DFT results

tetragonal Lu2RuAgC in #123, on the lattice of La2RuAgC / hybrid DFT (HSE06) / calculated band gap 0.00 eV
Cu3TaS2Te2 in Cmm2 / DFT (PBEsol) / hole effective mass (harmonic mean over directions) 0.415 m_0
monoclinic AgAsCO in #11 / r²SCAN+D3(BJ) (remark: without LO-TO splitting) / highest-frequency Γ mode without LO–TO splitting 1955 cm⁻¹
Au3P2 in P-4m2 / r²SCAN+SOC / formation energy from the elements 0.27 eV atom⁻¹
tetragonal ZnCdTe2 in #115, 3 + 3 superlattice / PET-OMat-S (machine-learned potential) / orientation-averaged phonon thermal conductivity at room temperature 3.933 W/(m K) / lattice thermal conductivity perpendicular to the c axis at room temperature 4.293 W/(m K) / lattice thermal conductivity κL along c at room temperature 3.213 W/(m K) / orientation-averaged phonon thermal conductivity at room temperature for isotopically pure material 4.006 W/(m K); vs measured: Cd0.5Zn0.5Te (alloy, F-43m): thermal conductivity = 2.473 W/(m K) (295 K, photopyroelectric diffusivity and effusivity)
MgMoN2 in P63/mmc, -1% uniaxial strain along [0001] / PET-OMat-S (machine-learned potential) / V/N 9.7 Å³ per atom; vs measured: unstrained MgMoN2 (P63/mmc): volume = 9.68 Å³/atom (298 K, diffraction)
monoclinic Zn3PI3 in #6 / hybrid DFT (HSE06) / calculated band gap 3.02 eV
cubic InN (indium nitride) in #216, -3% biaxial strain in the (110) plane / DFT (PBEsol) / lowest zone-centre optic mode frequency (negative when imaginary) 468.0 cm⁻¹
orthorhombic SrAgAsO4 in #63 / DFT (PBEsol) / calculated minimum direct band gap 2.200 eV
trigonal ZrHf2SSe5 in #156, -1% uniaxial strain along [11-20] / optB88-vdW / calculated band gap 0.34 eV
monoclinic CsKNa3H5 in #8 / DFT-LDA / average electron effective mass 0.60 m_0
NiAs-type aluminum phosphide in #194 / MACE-MPA-0 (machine-learned potential) / V/N 16.2 Å³ per atom
Ni2AuCd in P4/mmm, +1% uniaxial strain along [100] / DFT (PBEsol) (remark: without LO-TO splitting) / highest-frequency Γ mode without LO–TO splitting 229 cm⁻¹
rhombohedral Pt3Se2 in #155 / DFT (PBEsol) / calculated band gap 0.00 eV
orthorhombic CdMg2Se3 in #71 / optB86b-vdW / V/N 21.5 Å³ per atom
orthorhombic Mo2AsP in #31 / AM05 / formation energy from the elements -0.48 eV atom⁻¹